Calculated properties

Calculations on cubic ammonium chloride in No. 215 with r²SCAN yield an elastic constant C33 of 47.4 GPa, an elastic constant C44 of 13.3 GPa and an elastic constant C66 of 13.3 GPa.
With rev-vdW-DF2, we obtain for CaCl2-type CaBr2 in Pnnm a formation energy of -2.1 eV per atom. When CaBr2 (Pnnm) is measured, the formation enthalpy is -683.2 kJ/mol (single crystal, 298.15 K, solution calorimetry).
With revPBE+D3, we obtain for Na2Ti2As2O in I4/mmm a lattice constant a of 4.014 Å and a lattice constant c of 14.783 Å. In the lab, it shows a = 4.07, c = 15.288 Å (anti-K2NiF4 type).
Calculations on orthorhombic antimony selenoiodide in No. 62 with HSE yield a lattice constant a of 9.119 Å, a lattice constant b of 4.152 Å and a lattice constant c of 10.763 Å. In the lab, it shows a = 8.708, b = 4.131, c = 10.422 Å (on the paper's own axes).